Simulation summary

Calculations on LaYSc2O6 (No. 123) (in the LaYAl2O6 lattice) with HSEsol yield a calculated lowest direct band-gap energy E_dir of 3.813 eV.
Calculations on CdSnO3 (No. 12) (under uniaxial strain of -1.2% in the [010] direction) with DFT (r2SCAN) (remark: doubtful) yield a hole effective mass (harmonic mean over directions) of 1.470 m0.
With DFT (LDA), we obtain for Ag5InSnSb (No. 25) (biaxially strained by +1.5% in the (001) plane) a volume of 19 Å3/atom.
Calculations on ordered RbIn0.5Al0.5Se2 (No. 121) with PET-OMat-S (machine-learned potential) yield a C44 of 6.52 GPa.
With DFT (r2SCAN), we obtain for InGaO3 (R3c) (+1.6% biaxial strain in the (0001) plane) a strain-induced change in total energy of 7.227 meV atom⁻¹ and an average in-plane normal stress (+ tensile, − compressive) of 6.478 GPa.
Calculations on antifluorite Li2Se (biaxially strained by +1.5% in the (110) plane) with DFT-PBE yield a total (electronic + ionic) dielectric constant of 9.
Calculations on TiBiFe2O6 (No. 146) with CHGNet 0.3.0 (machine-learned potential) yield a volume of 12 Å3/atom.
With MEAM (force field), we obtain for MnFe2 (No. 12) a Hill shear modulus of 43.36 GPa, an E_Hill of 118.5 GPa, an isotropic Poisson ratio (VRH) of 0.366, a longitudinal acoustic velocity (polycrystalline average) of 5.170 km s⁻¹, a v_t (polycrystal) of 2.376 km s⁻¹ and a Debye temperature Θ_D from the average sound velocity of 348.1 K.
Experiment gives MoTe2 (P63/mmc) a volume of 24.96 Å³/atom (diffraction). Calculations on 2H-MoTe2 with rev-vdW-DF2 yield a volume of 26 Å3/atom.
Calculations on AlB2N2P (No. 8) with PW91 yield a hole effective mass (harmonic mean over directions) of 0.506 m0.
With PET-OMAD-S (machine-learned potential), we obtain for Ti2HgN2 (No. 99) (under 5 GPa) a volume of 15 Å3/atom.
Experiment gives unstrained GaN (cubic, F-43m) a band gap of 3.3 eV. Calculations on zinc-blende GaN (F-43m) (+2% biaxial strain in the (110) plane) with HSE06@PBE yield a calculated lowest direct band-gap energy E_dir of 2.646 eV.